Calculated properties

| formula | space group | observed | theory | remark | volume [Å³/atom] |
|---|---|---|---|---|---|
| 1T-platinum disulfide | - | volume 18.26 Å³/atom (diffraction) | RPBE | it relaxed far from the starting structure | 27.9 |
| corundum-type vanadium(III) oxide | - | volume 9.86 Å³/atom (diffraction) | vdW-DF2 | - | 10.5 |
| scheelite calcium tungstate | - | volume 13.04 Å³/atom (298 K, diffraction) | PET-OMATPES (a learned potential that was trained on r2SCAN), at its own relaxed structure and not DFT's | - | 13.1 |
| A15 triniobium tin | #223 | volume 18.33 Å³/atom (diffraction) | SCAN | - | 18.5 |
| Cs$_{2}$PdSe$_{8}$ | #142 | - | HSEsol | - | 32.8 |
| CsCl-type LuPd | - | volume 20.04 Å³/atom (diffraction) | OFR2 | - | 19.6 |
| grossular (Ca$_{3}$Al$_{2}$Si$_{3}$O$_{12}$) | - | volume 10.41 Å³/atom (348 K, diffraction) | r2SCAN, at 300 K with vibrations | - | 10.5 |
| zinc-blende GaSb | F-43m | - | r2SCAN0 | - | 28.3 |
| Ag$_{2}$PdO$_{2}$ | #71 | volume 13.56 Å³/atom (diffraction) | B3LYP | - | 15.1 |
| cubic perovskite strontium germanate | - | SrGeO3 (C2/c): volume 15.91 Å³/atom (293 K, diffraction) | AM05 | - | 11.0 |
| Sr$_{2}$Si$_{5}$N$_{8}$ | #31 | - | vdW-DF3-opt2 | - | 12.2 |
| LaB$_{4}$ (lanthanum tetraboride) | #127 | volume 11.21 Å³/atom (diffraction) | HSE | - | 11.1 |
| NbS$_{2}$Cl$_{2}$ | #12 | volume 21.75 Å³/atom (diffraction) | revPBE+D3 | - | 20.5 |
| YNiAl | #189 | - | revTPSS | - | 17.8 |
| rutile magnesium fluoride | - | volume 10.73 Å³/atom (diffraction) | LAK | - | 10.8 |
| MgO (magnesium oxide) | - | volume 9.35 Å³/atom (300 K, diffraction) | MACE-MPA-0 (a learned potential that was trained on PBE), at its own relaxed structure and not DFT's | - | 9.6 |
| CaC2-type lutetium dicarbide | - | - | r2SCANh | - | 12.7 |
| lithiophilite (lithium manganese phosphate) | - | volume 10.81 Å³/atom (diffraction) | revPBE+D3 | D3 may have made this false | 10.6 |
| Yb$_{2}$CdS$_{4}$ | #227 | volume 24.24 Å³/atom (diffraction) | GGA-PBE | - | 25.1 |
| Tl$_{3}$TaS$_{4}$ | #217 | volume 28.20 Å³/atom (diffraction) | vdW-DF2 | - | 32.4 |
| Sc$_{3}$CrO$_{6}$ | #148 | - | HSE | - | 11.3 |
| TmPt$_{3}$ | #221 | volume 16.48 Å³/atom (diffraction) | revPBE | - | 17.4 |
| GdFe3(BO3)4 | R32 | volume 9.87 Å³/atom (297 K, diffraction) | r²SCAN | - | 10.0 |
| Pb7O4(BO3)Br3 | C2/c | volume 21.17 Å³/atom (293 K, diffraction) | r2SCAN+D4 | - | 21.4 |
| LaOs2 | P63/mmc | LaOs2 (Fd-3m): volume 19.29 Å³/atom (diffraction) | GGA-PBE | - | 19.4 |
| LaNi | Cmcm | - | LDA | - | 20.9 |
| TlAgTe2 | I-4m2 | volume 29.23 Å³/atom (diffraction) | optB86b-vdW | - | 29.1 |
| chlorargyrite (silver chloride) | - | volume 21.33 Å³/atom (diffraction) | PET-MAD (a learned potential that was trained on r2SCAN), at its own relaxed structure and not DFT's | - | 21.4 |
| CeNi$_{2}$Al$_{3}$ | #191 | - | vdW-DF3-opt2 | - | 16.1 |
| CaZn2N2 | P-3m1 | - | B3LYP | - | 12.7 |
| β-cadmium diphosphide | - | volume 23.04 Å³/atom (diffraction) | r2SCAN+D4 | - | 23.1 |
| α-sodium molybdate | - | volume 13.50 Å³/atom (298 K, diffraction) | BEEF-vdW | - | 14.1 |